Computed values

[r2SCAN] TiB [Pnma], Hf substituting for Ti, 1 in 16: N(E) within ~0.4 eV of EF = 0.486 states/eV per atom
[SCAN] LiMg₃Ag₄ [Im3̄m], neutral missing silver atom (VAg), vs. pure elements, 32 atoms/cell (remark: doubtful: it includes the strain energy of another functional's geometry): E_form = 0.67 eV
[LDA] orthorhombic PdS2 [Pbca], sheet, 2 layers: computed VBM–CBM gap = 0.63 eV; vs experiment: bulk PdS2 (Pbca): band gap = 0.8 eV (powder, upper end of quoted experimental range 0.7-0.8 eV)
[PBE] Co₂NiSi₆ [I4/mmm]: N(E) within ~0.2 eV of EF = 0.244 states/eV per atom
[LDA] ordered Ga₀.₅Al₀.₅P₀.₇₅Sb₀.₂₅ [R3m], antimony-site tellurium (TeSb), 1-in-4 replacement: computed widest gap in the density of states around EF = 0.307 eV, computed occupied-unoccupied gap = 0.000 eV
[PBE+D3(BJ)] ordered GaTe₀.₂₅Se₀.₅S₀.₂₅ [P3m1], neutral missing gallium atom (VGa) (site 2 of 4), vs. pure elements, 32 atoms/cell: E_form = 1.16 eV
[PBEsol] hexagonal GeO₂, neutral missing germanium atom (VGe), simulation box of 27 atoms: mean outward relaxation of the nearest neighbours around the defect = -0.207 Å, maximum host-atom displacement = 0.622 Å
[r2SCAN+D3(BJ)] ScInN2 [R-3m], (11-20) surface, 11.5 Å film: electron affinity (EA) = 3.54 eV
[PBE] ordered Cd₀.₅Hg₀.₅S [Pmn2₁]: computed Eg^dir = 0.189 eV
[r2SCAN] ordered W₀.₅Mo₀.₅O₃ [Pmc2₁], two-dimensional crystal, 1-layer-thick film (remark: doubtful): ionization potential = 8.48 eV
[PBEsol] Nb2CAs MAX phase [P63/mmc], O substituting for C, 1 in 8: a-axis lattice constant = 3.301 Å, c lattice constant = 11.90 Å, doped-site bond distance d_avg, averaged over the 6 nearest neighbours = 2.250 Å, atomic volume change ΔΩ/Ω0 = 0.071 %
[PBEsol] CrAu₃ [Pm3̄m]: a-axis lattice constant = 4.042 Å, mass density = 16.16 g cm⁻³, nearest-neighbor distance averaged over all atoms = 2.858 Å, shortest interatomic distance = 2.858 Å